formula  space group  functional  volume [Å³/atom]  experimental value
trigonal GeRu₃Ti₂  P-3m1  r2SCAN  14.0  -
rhombohedral AsCaScSe  R3m  r2SCAN  23.4  -
monoclinic ordered SiTe₀.₅S₀.₅  P2₁  r²SCAN+rVV10  25.7  -
tetragonal RuSi₃Yb  I4mm  r2SCAN  16.8  -
monoclinic Cs₄O₄Sn  P2₁/c  r2SCAN  26.1  volume 25.88 Å³/atom (diffraction)
monoclinic AuBa₂P  P2₁/m  r²SCAN+rVV10  32.0  -
RbNaSnSbBr  R3m  HSE06+D3  32.1  -
monoclinic CaCu₂H₂NiO₁₀V₂  P2₁  r2SCAN  10.6  -
hexagonal B₁₂LiMg₂Nb₃  P6/mmm  r2SCAN  9.4  -
tetragonal AlLiSe₂  P-4m2  r²SCAN+rVV10  22.6  -
orthorhombic CdCl₂H₆N₂  Cmm2  r²SCAN+rVV10  11.8  -
rhombohedral Cu₃MgS₈  R-3  r2SCAN  16.8  -
trigonal AsCuLuPZn  P3m1  r2SCAN  18.0  -
trigonal N₂Sr₂Y  P-3m1  r2SCAN  22.5  -
monoclinic Al₂O₅Si  C2/c  r2SCAN  9.1  Al2O5Si (P-1): volume 9.19 Å³/atom (diffraction)
HgZnS2  I-42d  r²SCAN+rVV10  22.2  -
rhombohedral Os₃RuTi₄  R-3m  r2SCAN  14.6  -
orthorhombic BiCuS₂  Pnma  r²SCAN+rVV10  21.6  volume 21.81 Å³/atom (diffraction)
orthorhombic H₃KSi  Pnma  HSEsol  15.3  volume 16.26 Å³/atom (diffraction)
rhombohedral Be₃N₂O₆Si₃  R3  r2SCAN  9.3  -
orthorhombic CrO₄Ta  Cmmm  r²SCAN+U  10.9  -
monoclinic NbSiTaTe₄  P2₁  r²SCAN+rVV10  25.8  -
chalcopyrite As₂BeGe  -  r2SCAN  19.8  -
tetragonal Ag₄CuI₅  P4/n  r²SCAN+rVV10  30.4  -